Computed values

La2Mg (#139), at 1.5 GPa by r²SCAN -> cell parameter a 3.969 angstrom, c-axis lattice parameter 12.07 angstrom, ρ 5.277 g cm⁻³, nearest-neighbor distance averaged over all atoms 3.382 angstrom, shortest Mg nearest-neighbour distance 3.382 angstrom, first-shell Mg bond distance (max.) 3.382 angstrom
Ni7Cu2 (P-31m) by PET-OMat-S (machine-learned potential) -> lowest q = 0 optical phonon frequency ν_opt (minus sign if imaginary) 119.6 1/cm
GaNi5Si (#123) by WC -> DOS near E_F (about ±0.2 eV) 0.959 states/eV per atom
ZrHf4S5Se5 (#156) by EV93 -> directionally averaged hole effective mass (harmonic mean) 0.300 m_0
ZnCs2Si (#63) by HSE -> formation energy 0.0 eV/atom
Cr2Nb2RuN5 (#44) by PBEsol+DMFT -> maximum long-time d-shell magnetic moment in the paramagnetic phase 2.204 Bohr magnetons, largest unscreened (instantaneous) d-shell local moment 2.644 Bohr magnetons
Au2BaP2 (#139) by PET-OMat-S (machine-learned potential) (remark: without LO-TO splitting) -> highest Γ-point phonon frequency 259 1/cm
Cl (Cmce) by HSE06+D3 -> cell parameter a 6.738 angstrom, cell length b 4.467 angstrom, c-axis lattice parameter 8.390 angstrom, ρ 1.865 g cm⁻³, nearest-neighbor distance averaged over all atoms 1.971 angstrom, shortest Cl nearest-neighbour distance 1.971 angstrom; vs lab value: a = 6.223, b = 4.456, c = 8.178 Å (100 K, diffraction, on the paper's own axes), density 2030 kg/m³ (solid, solid at low temperature)
PbSrGe2O6 (#225) by MACE-MPA-0 (machine-learned potential) -> bulk modulus 169 GPa
Mn2BaSi2 (#139) by r²SCAN-L -> calculated electronic band gap 0.0 eV
C4H10Se (#1), biaxially strained by +1.5% in the (010) plane by rVV10 -> directionally averaged hole effective mass (harmonic mean) 5.676 m_0
TlAuBr4 (#12) by mTASK -> calculated electronic band gap 1.5 eV